First-principles data

Zr2N2Te in Immm, no. 71, biaxial ε∥ = +2%, (001) plane / HSE / a 3.805 Å / unit cell dimension b 4.181 Å / lattice parameter c 12.52 Å / volumetric mass density 5.638 g cm⁻³ / mean nearest-neighbour distance 2.332 Å / shortest Te–X distance (X in the first shell) 2.999 Å
MgSnZn2O4 in Pmm2, no. 25 / r²SCAN / a 3.387 Å / unit cell dimension b 7.049 Å / lattice parameter c 4.649 Å / volumetric mass density 5.054 g cm⁻³ / mean nearest-neighbour distance 2.002 Å
AlB2N3 in C2/m, no. 12 / r2SCAN+rVV10 / a 13.72 Å / unit cell dimension b 2.661 Å / lattice parameter c 8.119 Å / volumetric mass density 2.438 g cm⁻³ / mean nearest-neighbour distance 1.487 Å / conventional unit-cell parameter β 123.6 °
Ta3NbRu4 in I4/mmm, no. 139, uniaxially strained by -0.8% along [110] / r²SCAN / a 4.296 Å / lattice parameter c 13.70 Å / volumetric mass density 13.66 g cm⁻³ / mean nearest-neighbour distance 2.711 Å / shortest Ta–X distance (X in the first shell) 2.674 Å / longest Ta–neighbour distance in the first coordination sphere 3.421 Å
V3Mo3Sb2 in R32, no. 155 / r²SCAN / a 7.073 Å / lattice parameter c 8.643 Å / volumetric mass density 9.101 g cm⁻³ / mean nearest-neighbour distance 2.564 Å
Ca4TiN4 in P-1, no. 2, uniaxially strained by -3% along [001] / r²SCAN / a 6.010 Å / unit cell dimension b 6.092 Å / lattice parameter c 8.705 Å / volumetric mass density 3.119 g cm⁻³ / mean nearest-neighbour distance 2.142 Å / shortest Ti–X distance (X in the first shell) 1.930 Å; vs expt.: Ca4TiN4 (P-1): a = 5.976, b = 6.013, c = 8.988 Å (crystal structure determination, on the paper's own axes)
Pd5AuBi4 in Immm, no. 71, at 2 gigapascals / r²SCAN / a 3.864 Å / unit cell dimension b 8.716 Å / lattice parameter c 12.43 Å / volumetric mass density 12.41 g cm⁻³ / mean nearest-neighbour distance 2.794 Å / shortest Pd–X distance (X in the first shell) 2.737 Å
NaLiZnTe2 in P3m1 / HSE / a 4.471 Å / lattice parameter c 7.656 Å / volumetric mass density 4.392 g cm⁻³ / mean nearest-neighbour distance 2.773 Å / shortest Li–X distance (X in the first shell) 2.692 Å / longest Li–neighbour distance in the first coordination sphere 3.189 Å
InB3N2As2 in Pmm2 / r2SCAN+rVV10 / a 3.182 Å / unit cell dimension b 6.717 Å / lattice parameter c 5.660 Å / volumetric mass density 4.463 g cm⁻³ / mean nearest-neighbour distance 1.763 Å
Zr4S5Se2Te in P3m1, no. 156, at 6 gigapascals / r2SCAN+D3(BJ) / a 3.556 Å / lattice parameter c 23.54 Å / volumetric mass density 5.221 g cm⁻³ / mean nearest-neighbour distance 2.601 Å / shortest Se–X distance (X in the first shell) 2.652 Å / longest Se–neighbour distance in the first coordination sphere 2.655 Å
HNiOF in R3m, no. 160, FM configuration / GGA-PBEsol / a 3.050 Å / lattice parameter c 13.91 Å / volumetric mass density 4.210 g cm⁻³ / mean nearest-neighbour distance 1.392 Å
Fe2Co3Ga in P-3m1, no. 164 / GGA-PBEsol / a 3.973 Å / lattice parameter c 9.754 Å / volumetric mass density 8.922 g cm⁻³ / mean nearest-neighbour distance 2.414 Å
Ta5Mo in Cmmm, no. 65, at 16 gigapascals / r²SCAN / a 4.549 Å / unit cell dimension b 13.64 Å / lattice parameter c 3.194 Å / volumetric mass density 16.77 g cm⁻³ / mean nearest-neighbour distance 2.746 Å / shortest Mo–X distance (X in the first shell) 2.711 Å
MgMnAu2 in Fm-3m, no. 225 / GGA-PBEsol / a 6.390 Å / volumetric mass density 12.05 g cm⁻³ / mean nearest-neighbour distance 2.767 Å
layered LiCrO2 in R-3m, no spin / GGA-PBEsol / a 2.694 Å / lattice parameter c 14.96 Å / volumetric mass density 4.818 g cm⁻³ / mean nearest-neighbour distance 1.979 Å; vs expt.: LiCrO2 (R-3m): a = 2.899, c = 14.418 Å (powder XRD)
UCoAl4 in P-62m, no. 189 / GGA-PBEsol / a 9.043 Å / lattice parameter c 4.060 Å / volumetric mass density 7.016 g cm⁻³ / mean nearest-neighbour distance 2.532 Å / shortest Co–X distance (X in the first shell) 2.328 Å / longest Co–neighbour distance in the first coordination sphere 2.737 Å; vs expt.: a = 9.161, c = 4.114 Å (293 K, diffraction)